DFT results

| formula | space group | system | theory | remark | result | experiment |
|---|---|---|---|---|---|---|
| trigonal Se | - | +0.8% uniaxial strain along [11-20] | optB88-vdW | - | V/N 27.0 Å3/atom | unstrained Se (P3221): volume = 27.10 Å³/atom (diffraction) |
| GeSnSSe | R3m | - | optB88-vdW | - | θD from elastic constants 231.2 K | - |
| Al3PAs2 | P63mc | - | DFT-PBEsol | - | hole effective mass (harmonic mean over directions) 0.316 m0 | - |
| ZrSSe | - | sheet, on the lattice of PtSSe | WC | doubtful | electron affinity χ 5.21 eV | - |
| KBa3Ru2O9 | P63/mmc | - | WC | doubtful: it includes the strain energy of another functional's geometry | ΔEf -1.99 eV atom⁻¹ | - |
| rhombohedral CNiO3 | No. 167 | -0.5% biaxial strain in the (0001) plane | DFT-PBE | - | net spin moment 0.00 μB per atom | - |
| tetragonal BaMnSb2 | No. 139 | - | DFT-PBEsol | - | cell parameter a 4.373 Å; lattice parameter c 24.03 Å; crystal density 6.299 g/cm³; mean nearest-neighbor separation 2.996 Å | a = 4.53, c = 24.34 Å (diffraction) |
| rhombohedral Hf3N4Ti | No. 166 | - | DFT-PBEsol | - | ΔEf -1.96 eV atom⁻¹ | - |
| WNbAl6 | P4/mmm | - | PET-OMat-S (machine-learned potential) | - | compression modulus 131 GPa | - |
| rhombohedral CdPbS2 | No. 160 | at 2 GPa | DFT-PBE | - | electron effective mass 0.70 m0 | - |
| monoclinic Cd3HgS6Zn2 | No. 8 | +2.4% uniaxial strain along [100], other dimensions held | Stillinger-Weber (force field) | - | elastic strain energy 4.377 meV atom⁻¹; uniaxial normal stress (compression negative) 2.562 GPa | - |
| trigonal Re2S7SeSn2 | No. 156 | +2% biaxial strain in the (0001) plane | PBE+D3(BJ) | - | density of states within about 0.4 eV of the Fermi energy 0.319 states/eV per atom; elastic strain energy 11.32 meV atom⁻¹; mean biaxial stress (tension positive) 4.521 GPa | - |
| Ti | Im-3m | - | rSCAN | - | density of states within about 0.2 eV of the Fermi energy 2.184 states/eV per atom; ⟨vF⟩ 2.983 10⁵ m/s | - |
| monoclinic AlGaIn2N4 | No. 7 | -1.6% biaxial strain in the (001) plane | DFT-PBE | - | V/N 13.2 Å3/atom | - |
| MoAg | Cmmm | +2.25% shear strain between [010] and [100] | DFT-PBEsol | - | mean nearest-neighbor separation 2.602 Å; shortest Mo–neighbor distance in the first coordination shell 2.602 Å; distance from Mo to its farthest first-shell neighbor 3.346 Å | - |
| hexagonal AsO7SbSi | No. 173 | - | PBE+D3(BJ) | - | theoretical smallest direct gap 2.188 eV | - |
| Ba2LuNbO6 | P4/mmm | P4/mmm order with 33% unlike pairs | CHGNet 0.3.0 (machine-learned potential) | - | V/N 15.2 Å3/atom | - |
| NbTaV2O8 | Pm | +1.5% biaxial strain in the (001) plane | DFT-PBE | - | V/N 11.5 Å3/atom | - |
| Na2Zr3Cl8 | R3m | - | DFT-PBEsol | - | V/N 23.1 Å3/atom | - |
| trigonal AsGa2P | No. 156 | -3% biaxial strain in the (10-10) plane, other dimensions held | DFT-PBEsol | - | min. optical phonon freq. at Γ (imag. as negative) 52.79 cm^-1 | - |
| rhombohedral AlCoCu2 | No. 166 | - | r2SCAN+rVV10 | - | net spin moment 0.45 μB per atom | - |
| cubic CFe2Hf | No. 225 | - | DFT-r2SCAN | doubtful | density of states within about 0.2 eV of the Fermi energy 0.045 states/eV per atom | - |
| orthorhombic AsNbPTa | No. 44 | - | DFT-PBE | - | V/N 16.8 Å3/atom | - |
| 1T-PtSe2 | - | +2% biaxial strain in the (0001) plane, other dimensions held | PBE+D3(BJ) | - | min. optical phonon freq. at Γ (imag. as negative) 153.5 cm^-1 | - |
| 14H-CSi | - | +0.75% biaxial strain in the (10-10) plane | DFT-PBE | - | V/N 10.6 Å3/atom | unstrained CSi (P3m1): volume = 10.35 Å³/atom (diffraction) |
| zinc-blende CdTe | F-43m | +1.5% biaxial strain in the (001) plane | DFT (LDA) | - | theoretical smallest direct gap 0.566 eV | unstrained CdTe (zincblende, F-43m): band gap = 1.43 eV (298 K) |
| Sn2CO2 | I-4m2 | - | PBE+D3(BJ) | without LO-TO splitting | highest optical phonon frequency at Γ 630 cm^-1 | - |
| delafossite AlCuO2 | No. 166 | +1.6% biaxial strain in the (0001) plane | DFT-PBEsol | without LO-TO splitting | highest optical phonon frequency at Γ 744 cm^-1 | unstrained AlCuO2 (rhombohedral delafossite, R-3m): highest zone-centre phonon = 767.2 cm⁻¹ (Raman spectroscopy) |
| rhombohedral Ag3Br2Cl2Cu | No. 166 | at 1 GPa | DFT-PBE | - | V/N 21.6 Å3/atom | - |
| tetragonal CuLaO4Sc | No. 107 | - | CHGNet 0.3.0 (machine-learned potential) | without LO-TO splitting | highest optical phonon frequency at Γ 752 cm^-1 | - |
| tetragonal AlN2Sc | No. 123 | - | DFT-PBE | - | compression modulus 214 GPa | - |
| CdIn2Se4 | Aem2 | - | HSEsol | - | theoretical bandgap energy 1.47 eV | CdIn2Se4 (phase not stated): band gap = 1.55 eV (298 K) |